First-principles data

We ran r²SCAN on ZrTaC2 in #166 and found that its shear modulus is 209 GPa and its Young's modulus is 503 GPa.

When Cs2KAlAs2 in #72 (gap: HSE06, wavelength: 589, thickness: 500) is calculated with r²SCAN+rVV10 with independent particles and HSE06's gap, where absorption reaches 1 per μm, the photon energy at which absorption reaches 1 per μm is 1.98 eV.

We ran HSE on KAs4O6Br in #191 and found that its computed least direct gap is 4.59 eV.

We ran GGA-PBE on TlEuI3 in #63 and found that its volume is 44 Å³/atom.

When CoV2O5F2 in #12 is calculated with r²SCAN+U, the net magnetic moment is 0.0 μB/atom.

When NiThSe3 in #62 is calculated with r²SCAN, the largest altermagnetic splitting is 0.21 eV, the mean altermagnetic splitting is 0.028 eV and the lead of the best altermagnetic order over the best other is 24.4 meV per magnetic atom.

When BaSrMg7Pt in P4mm is calculated with r²SCAN, the density is 3.47 g/cm³, the cohesive energy is 2.33 eV/atom and the states at Fermi level is 0.66 per eV per atom.

We ran r²SCAN+rVV10 on Li7N2Br in #160 and found that its formation energy is -0.7 eV/atom.

When CsC in #62 is calculated with r²SCAN+rVV10, the net magnetic moment is 0.0 μB/atom.

We ran r²SCAN on Mo2BC in #63 and found that its bulk modulus is 333 GPa.

When BaW2O7 in R-3m is calculated with HSE, the net magnetic moment is 0.0 μB/atom.

We ran GGA-PBE on Sm2RuAl3 in #166 (remark: 4f moments left out) and found that its net magnetic moment is 0.0 μB/atom.

We ran r²SCAN on YIrPtSi2 in #129 and found that its volume is 17 Å³/atom.

We ran r²SCAN+U on Li2CrVO4 in #166 (remark: the magnetic order is undecided) and found that its largest atomic moment is 2.42 μB and its magnetisation is 0.00 T.

When Rb3RhO4 in I4/mmm is calculated with r²SCAN, the density is 4.31 g/cm³ and the cohesive energy is 3.55 eV/atom.

We ran HSE on Rb2TeO3 in #164 and found that its volume is 24 Å³/atom. When Rb2TeO3 (C2/m) is measured, the volume is 22.73 Å³/atom (diffraction).

When Rb3RhH4 in #139 is calculated with r²SCAN, the formation energy is -0.3 eV/atom.

When KCo3CrO8 in #8 is calculated with r²SCAN, the formation energy is -1.6 eV/atom.

When BaSnF6 in #148 is calculated with r²SCAN+rVV10, the volume is 14 Å³/atom.

We ran r²SCAN+D4 on (C6H4O2)(Cl2) in #2 and found that its volume is 14 Å³/atom.

We ran r²SCAN on Sc2Zr3Sb4 in #193 and found that its volume is 22 Å³/atom.

When scacchite (MnCl2) in R-3m is calculated with r²SCAN+rVV10, the density is 3.10 g/cm³, the energy above competing phases is -411 meV/atom and the cohesive energy is 3.70 eV/atom. When MnCl2 (R-3m) is measured, the density is 2.98 g/cm³ (given as specific gravity) and the cohesive energy is 240.4 kcal/mol.

We ran GGA-PBE on Cs3PbI5 in #140 (nonmagnetic calculation) and found that its volume is 56 Å³/atom.

We ran r²SCAN+U on LiMnF4 in #146 and found that its volume is 16 Å³/atom.

We ran HSE06+D3 on PdPtBr4 in #148 and found that its volume is 26 Å³/atom.

When Ti2Ta7O9 in #123 is calculated with GGA-PBE, the volume is 12 Å³/atom.

When Y2Se3 in Immm is calculated with r²SCAN+rVV10, the density is 4.77 g/cm³ and the cohesive energy is 5.54 eV/atom. Measurements on Y2Se3 (Fddd) find a density of 5.13 g/cm³.

We ran r²SCAN+U+rVV10 on CrAsO3 in #163 and found that its net magnetic moment is 0.0 μB/atom.

When orthorhombic InS in #58 is calculated with r²SCAN+rVV10, the volume is 24 Å³/atom. Measurements on it find a volume of 23.29 Å³/atom (diffraction).

We ran r²SCAN on LiMn2CuAs2 in P4/nmm and found that its largest atomic moment is 3.86 μB, its magnetisation is 0.00 T and its lead of parallel spins over the best other order is -398 meV per magnetic atom.

We ran r²SCANh on La4O4Se3 in #38 and found that its computed least direct gap is 2.46 eV, its density is 6.12 g/cm³ and its energy above competing phases is -35 meV/atom. When it is measured, the band gap is 1.89 eV (diffuse reflectance) and the density is 6.19 g/cm³ (single crystal, directly measured density).

When CuTeI in #91 is calculated with r²SCAN+rVV10, the density is 6.03 g/cm³, the energy above competing phases is 26 meV/atom and the cohesive energy is 2.83 eV/atom.